Lattice thermal conductivity at 300 K, by material and method

### half-Heusler TaCoSn (F-43m)
| source | value | notes |
|---|---|---|
| Boltzmann equation in r2SCAN+rVV10 | 24.6 W/(m K) | calculated |
| DFT (r2SCAN) | 23 W/(m K) | calculated |
| DFT-PBEsol | 21.34 W/(m K) | calculated |
| experiment | 5.7 W/(m K) | thermal conductivity, 300 K, less the electrons' part |

### half-Heusler YPdSb (F-43m)
| source | value | notes |
|---|---|---|
| PET-OMAD-S+D3(BJ) (machine-learned potential) | 9.636 W/(m K) | calculated |
| DFT-PBEsol | 8.276 W/(m K) | calculated |
| DFT (r2SCAN) | 7.057 W/(m K) | calculated |
| experiment | 2.4 W/(m K) | thermal conductivity, 300 K, lattice part |

### ZrS2 (P-3m1)
| source | value | notes |
|---|---|---|
| Boltzmann equation in r2SCAN+rVV10 | 12.29 W/(m K) | calculated |
| Boltzmann equation in PET-OMAD, on a structure that the potential relaxed and DFT didn't, by the Boltzmann equation in a learned potential | 10.88 W/(m K) | calculated |
| experiment | 2.22 W/(m K) | thermal conductivity |

### spodumene (LiAlSi2O6)
| source | value | notes |
|---|---|---|
| Boltzmann equation in r2SCAN | 4.66 W/(m K) | calculated |
| DFT (r2SCAN) | 4.7 W/(m K) | calculated |
| experiment | 5.65 W/(m K) | thermal conductivity, spodumene, 298 K, natural |